Simulation summary

OsO4 (osmium tetraoxide) in C2/c, no. 15 was studied in DFT (PBE), where its mean atomic volume equals 21.6 Å3/atom. When OsO4 (C2) is measured, the volume is 16.43 Å³/atom (diffraction).